First-principles data

Compound, Symmetry, Case, Functional, Remark, Calculated minimum direct band gap [eV], expt.
corundum-type In₂O₃, R3̄c, -, PBEsol+D3(BJ), -, 1.083, In2O3 (Ia-3): band gap 2.6 eV
Cl1 Na1, -, at 3 gigapascals, r²SCAN, -, 6.450, "Cl1 Na1 (Cl1 Na1 type, Fm-3m) at ambient pressure: band gap 8.5 eV"
Ca1 O6 Sn1 Ti2, P4/mmm, -, LDA, -, 1.659, -
Sc2AlN3, Immm, -3% biaxial strain in the (001) plane, GGA-PBEsol, doubtful: the gap is so narrow that the bands may be crossed or inverted, 1.296, -
As1 Na1 Zn1, P4/nmm, -, HSEsol, -, 1.199, -
S2 Se4 Sn3, -, "two-dimensional structure, biaxial strain ε∥ = +1.6%", GGA-PBE, -, 0.939, -
GaAlAs2, P3m1, -, PBEsol+D3(BJ), -, 0.844, -
O4 Si1 Ti1, F4̄3m, at 5 gigapascals, B3LYP, -, 6.505, -
cubic perovskite CsCdF3, Pm-3m, -, HSE06, -, 6.518, -
Ba2 Nb1 O6 Sc1, P4/mmm, uniaxial [110] strain of +1%, B3LYP, -, 2.278, -
In6WO12, R-3, +1% uniaxial strain along [1-100], PW91, -, 2.119, -
cubic ZrO₂, -, -, GGA-PBE, -, 3.737, "ZrO2 (monoclinic, P21/c): smallest direct gap 5.3 eV (electron energy loss spectroscopy)"
CdZnNbVO7, P1, "-3% biaxial strain in the (001) plane, other dimensions held", PBEsol0, -, 5.141, -
Sn2GeSiO8, R3m, -, HSE06@PBE, -, 4.119, -
S8 Sn3 Zr1, R3̄m, uniaxial [0001] strain of +1.6%, HSE03, -, 1.336, -
Hf1 K1 La1 O6 Ti1, F4̄3m, at 3 gigapascals, GGA-PBEsol, -, 2.396, -